DFT results

Within PBEsol, orthorhombic V2WMoSi4 (space group Pmm2, No. 25) is found to have an electronic DOS in a window of about ±0.2 eV centered on the Fermi energy of 0.665 states/eV per atom.
Within HISS, hexagonal Sc2AsTe (space group P63/mmc, No. 194) is found to have an electronic DOS in a window of about ±0.2 eV centered on the Fermi energy of 0.428 states/eV per atom.
Within HSE06, tetragonal cadmium(II) oxide (space group I4/m, No. 87) (uniaxial strain ∥ [100]: +2.4%) (remark: without LO-TO splitting) is found to have a top zone-centre optical mode of 558 1/cm. When unstrained CdO (rocksalt, Fm-3m) is measured, the highest zone-centre phonon is 262 cm⁻¹ (infrared measurements).
ZrPd2Ga (space group P63/mmc) was studied in PBEsol+DMFT, where its largest local d moment surviving at long times in the paramagnet equals 0.003 Bohr magnetons, its maximum instantaneous local moment of a d shell equals 0.794 Bohr magnetons and its quasiparticle mass enhancement equals 1.007.
tetragonal AuPd2In3 (space group P4/mmm, No. 123) was studied in r²SCAN, where its atomic volume equals 18.3 A^3/atom.
tetragonal TaCu5Al4 (space group P4/mmm, No. 123) (at the lattice parameters of TaRu5Al4) was studied in MS0, where its theoretical band-gap energy equals 0.00 eV.
Within r²SCAN, TiNbNi2Zn2 (space group P-3m1) (at 10 GPa) is found to have a lowest zone-center optical phonon frequency (negative if imaginary) of 105.8 1/cm.
Within r²SCAN+SOC, Nb3Ru4Cu (space group I4/mmm) is found to have an atomic volume of 15.0 A^3/atom.
tetragonal BaAuZn2Sn (space group I4mm, No. 107) was studied in HSE06 (remark: without LO-TO splitting), where its top zone-centre optical mode equals 157 1/cm.
Within SCAN+rVV10, CdSe (space group R3m) is found to have an E_form of -0.67 eV atom⁻¹. In experiments on CdSe (α, P63mc), the formation enthalpy is -147.7 kJ/mol (298.15 K, second-law evaluation, Knudsen effusion vapour pressure).
tetragonal CaY3 (space group P4/mmm, No. 123) was studied in PBEsol, where its in-plane ρ0 × λ (⊥ c) equals 17.40 10⁻¹⁶ Ω m², its out-of-plane (c-axis) ρλ product equals 19.36 10⁻¹⁶ Ω m² and its E − E(P-6m2) equals 18.52 meV atom⁻¹.
InAl2PAs2 (space group P3m1) (+1% uniaxial strain along [0001]) was studied in PBEsol, where its atomic volume equals 23.8 A^3/atom.
LaHf2Hg3In6 (space group C2/m) was studied in MACE-MPA-0 (machine-learned potential), where its atomic volume equals 23.7 A^3/atom.
Fr2TlInI6 (space group Fm-3m) (on the lattice of Fr2TlInBr6) was studied in r²SCAN (remark: without LO-TO splitting), where its top zone-centre optical mode equals 176 1/cm.
hexagonal strontium monotelluride (space group P63/mmc, No. 194) (pressurized to 1.5 GPa) was studied in PET-MAD-S 1.6 (machine-learned potential), where its atomic volume equals 36.5 A^3/atom.
tetragonal Sc4YN5 (space group I4/m, No. 87) was studied in PET-OMAD-S (machine-learned potential), where its c44 equals 146.7 GPa, its Poisson's ratio νH in the Hill approximation equals 0.191, its longitudinal sound velocity vl (polycrystalline) equals 9.024 km/s, its polycrystalline transverse sound velocity equals 5.578 km/s and its Debye temperature (elastic) equals 804.5 K.